Simulation summary

RaPdO3 (space group P63mc), neutral Pd vacancy, 30-atom cell, from the pure elements | LDA (remark: doubtful: it includes the strain energy of another functional's geometry) | ΔE_f 5.21 eV
SrRuCuO5 (space group C2/c, No. 15) | HSE06 | density of states within about 0.4 eV of the Fermi energy 0.422 states/eV per atom
Heusler FeCo2Ge, magnesium incorporated on the cobalt sublattice, 6.25% Mg substitution | PBEsol | length of lattice vector a 5.683 angstrom | average distance from the dopant site to its 8 nearest neighbors 2.549 angstrom | atomic volume change ΔΩ/Ω_0 1.782 %
MgLaSn(001) surface (space group I4/mmm, No. 139), 8.2 Å thick film | PBEsol | density of states within about 0.2 eV of the Fermi energy 0.291 states/eV per atom
Mg2Cd3S3Te2 (space group Cm) | HSE06 | computed largest E_g near the Fermi energy 1.028 eV | computed occupied-unoccupied gap 1.028 eV
CaZn3Al(100) surface (space group I4mm, No. 107), 10.4 Å thick film | HSEsol (remark: doubtful: it includes the strain energy of another functional's geometry) | E_surf 1.06 J/m²
NbRhAl2(110) surface (space group P4/mmm, No. 123), 8.3 Å thick film | r2SCAN+D3(BJ)-ATM | E_vac − E_F 4.39 eV
TaMoS4 (space group R3m, No. 160), neutral sulfur vacancy (site 2 of 4), 24-atom supercell, elemental reference states | PET-OMAD-S (machine-learned potential) (remark: doubtful: it includes the strain energy of another functional's geometry) | ΔE_f 3.10 eV
HfCoGe2 (space group P4/nmm, No. 129), tungsten incorporated on the hafnium sublattice, site fraction 1/8 | r2SCAN+SOC | substitutional energy 2.62 eV
ε-titanium monoxide, calcium incorporated on the titanium sublattice (6-fold site), site fraction 1/18 | PBEsol | substitutional energy 0.72 eV
aluminium oxychloride (space group Pca2_1, No. 29) | r2SCAN+D3(BJ) | V/N 18.4 Å³/atom [experiment: AlOCl (Pmmn): volume 16.71 Å³/atom (diffraction)]
CaTi2O4 (space group Cmcm), Se substituting for O (next to 2 Ca and 3 Ti), 1 in 24 | r2SCAN | length of lattice vector a 3.107 angstrom | b lattice parameter 9.795 angstrom | unit-cell parameter c 10.22 angstrom | average distance from the dopant site to its 5 nearest neighbors 2.483 angstrom | atomic volume change ΔΩ/Ω_0 4.017 %
Fe2Co3Pt4(001) surface (space group C2/m, No. 12), 7.5 Å thick film | r2SCAN | density of states within about 0.2 eV of the Fermi energy 0.617 states/eV per atom | spin polarization near the Fermi level -58.71 % | largest single-site spin moment (m_max) 3.340 Bohr magnetons
Cd2Si2AsP3 (space group C2) | LDA | harmonic average of the effective mass of holes over crystal directions 0.212 m₀
ordered In0.5Ga2.5NAs2 (space group Pm, No. 6) | HSE06 | computed occupied-unoccupied gap 0.000 eV
La2PbI2 (space group P-3m1, No. 164), atomically thin sheet, 3L | rVV10 (remark: doubtful: the gap is so narrow that the bands may be inverted) | harmonic average of the effective mass of holes over crystal directions 0.503 m₀
Ga3AlN4 (space group R3m), S substituting for N (site 4 of 4), 1 in 16 | vdW-DF-cx (remark: doubtful: it includes the strain energy of another functional's geometry) | substitutional energy 2.70 eV
Ga2SeTe2(010) surface (space group Cc, No. 9), 7.0 Å thick film | GLLB-SC | computed E_gap 1.66 eV [experiment: bulk Ga2SeTe2 (defect zincblende with ordered vacancy planes, F-43m): band gap 1.22 eV (optical transmission and reflectance)]
uranium oxyselenide (space group P4/nmm, No. 129), chlorine incorporated on the selenium sublattice, 25% Cl substitution | PBEsol | length of lattice vector a 3.829 angstrom | unit-cell parameter c 6.931 angstrom | average distance from the dopant site to its 13 nearest neighbors 3.128 angstrom | atomic volume change ΔΩ/Ω_0 0.583 %
ordered HfTa0.5Nb0.5C2 (space group R-3m, No. 166), neutral tantalum vacancy, 32-atom supercell | SOGGA11 (remark: doubtful: the average over energy may be far from the value at the Fermi level itself, and can even change the other way) | density of states within about 0.4 eV of the Fermi energy 0.292 states/eV per atom
ordered In0.875Ga0.125P0.375As0.625 (space group P1, No. 1), neutral phosphorus vacancy (site 1 of 3), 32-atom supercell, elemental reference states | mBEEF (remark: doubtful: it includes the strain energy of another functional's geometry) | ΔE_f 2.73 eV
strontium tellurate(001) surface (space group C2/c, No. 15), 4.1 Å thick film | N12 | E_surf 0.44 J/m²
Pd5Ag4 (space group I4/mmm) | r2SCAN | length of lattice vector a 8.496 angstrom | unit-cell parameter c 3.954 angstrom | mass density 11.21 g/cm³ | ⟨d_NN⟩ 2.799 angstrom | minimum atomic pair distance r_min 2.798 angstrom
InSbSe (space group Pm), sheet, 1 layer | r2SCAN+D3(BJ) | cleavage energy 0.26 J/m²